First-principles data

crystal  symmetry  case  functional  remark  result  measured
Al2Se5  C2/m  -  r2SCAN+D4  -  computed widest DOS gap near the Fermi level E_F 1.553 eV; computed energy gap between occupied and unoccupied states 1.553 eV  -
Ca4PdAg  P4/mcc  Ni substituting for Pd, 1 in 4  r2SCAN  -  substitution energy 1.6 eV  -
rhombohedral RbNbI6  R-3  -  PBEsol  -  computed E_gap 0.6 eV  -
orthorhombic Co2Pt2Cu  Imm2  -  PBEsol  -  mean atomic volume 13 Å^3/atom  -
tetragonal ZrPd14Bi  P4/mmm  neutral Bi-on-Pd antisite (site 2 of 5), 32-site supercell, all Δμ = 0 relative to the elemental phases  SOGGA  doubtful: it includes the strain energy of another functional's geometry  formation energy -1.5 eV  -
monoclinic HgCoC4N4S4  C2  -  HISS  -  computed widest DOS gap near the Fermi level E_F 3.963 eV; computed energy gap between occupied and unoccupied states 3.963 eV; maximum atom-resolved spin moment 2.587 Bohr magnetons  -
Ag5SbS4  Cmc21  Ti substituting for Sb, 1 in 4  DSH  -  computed widest DOS gap near the Fermi level E_F 1.722 eV; computed energy gap between occupied and unoccupied states 1.722 eV; total spin magnetic moment of the cell 1 Bohr magnetons; maximum atom-resolved spin moment 0.742 Bohr magnetons  undoped Ag5SbS4 (stephanite, Cmc21): band gap = 1.62 eV (powder, diffuse reflectance spectroscopy)
BaPdSn  P213  -  SevenNet-0 (machine-learned potential)  -  formation energy -0.8 eV per atom  -
HfZrMoZn  F-43m  -  HSEsol  -  DOS within ~0.4 eV of E_F 0.637 states/eV per atom  -
rhombohedral PbSnS2  R3m  N-for-S substitution (6-fold site), on 1 of 14 sublattice sites  r2SCAN+rVV10  -  cell length a 3.943 angstrom; c-axis length 22.54 angstrom; ⟨d_NN⟩ (dopant site, 6-fold coordination) 2.767 angstrom; relative change in volume per atom -3.349 %  -
rhombohedral Cd6S5Se  R3  neutral S vacancy (site 3 of 3), supercell size: 24 atoms  rev-vdW-DF2  -  computed widest DOS gap near the Fermi level E_F 1.156 eV; computed energy gap between occupied and unoccupied states 1.156 eV  -
orthorhombic IrCo6Ni5(001)  Immm  d_slab = 10.4 Å  PBEsol  -  E_vac − E_F 4.8 eV  -
orthorhombic ScHfPd4Si2  Amm2  As-for-Si substitution (next to 6 Pd and 3 Sc), on 1 of 8 sublattice sites  r2SCAN  -  DOS within ~0.4 eV of E_F 0.440 states/eV per atom  -
hexagonal Mg5Zn3  P63/mcm  neutral He in an interstitial position, supercell size: 32 atoms  PBEsol  -  DOS within ~0.4 eV of E_F 0.336 states/eV per atom  -
monoclinic Pd5Ag  C2/m  -  r2SCAN  -  cell length a 4.833 angstrom; lattice parameter b 8.340 angstrom; c-axis length 4.837 angstrom; density ρ 11.59 g/cm3; average nearest-neighbour interatomic distance 2.766 angstrom; Ag–neighbour distance averaged over the 12 closest atoms 2.789 angstrom  -
tetragonal ZnTiN2  I-42d  neutral Zn-on-Ti antisite, supercell size: 40 atoms  r2SCAN+D3(BJ)-ATM  -  total spin magnetic moment of the cell 2 Bohr magnetons; maximum atom-resolved spin moment 0.240 Bohr magnetons  -
orthorhombic Y5Ni2As  Fmmm  neutral interstitial As, 32-site supercell, all Δμ = 0 relative to the elemental phases  PET-MAD-S 1.6 (machine-learned potential)  -  formation energy -2.0 eV  -
orthorhombic W2TiMoTe8  Pmm2  neutral W vacancy (site 1 of 2), supercell size: 24 atoms  HSE06  -  DOS within ~0.4 eV of E_F 0.430 states/eV per atom  -
tetragonal Sr5CaZn4(110)  P4/mmm  d_slab = 8.2 Å  HSE06  -  E_vac − E_F 2.7 eV  -
tetragonal IrPdNi2Si2  P4mm  Al-for-Si substitution (next to 1 Ir, 4 Ni and 4 Pd), on 1 of 8 sublattice sites  HSE06  -  DOS within ~0.4 eV of E_F 0.300 states/eV per atom  -
cubic LaScZn4  F-43m  Y-for-Sc substitution, on 1 of 4 sublattice sites  PBEsol  -  DOS within ~0.4 eV of E_F 0.685 states/eV per atom  -
monoclinic LaAlSiO5  C2/c  -  HSE06  -  formation energy -3.3 eV per atom  -
tetragonal CaCo2SiGe  I4mm  As-for-Si substitution, on 1 of 5 sublattice sites  r2SCAN+rVV10  -  substitution energy -0.2 eV  -
monoclinic Y2IrNi(100)  P21/m  d_slab = 5.2 Å  HSE12+SOC  -  DOS within ~0.2 eV of E_F 0.418 states/eV per atom  -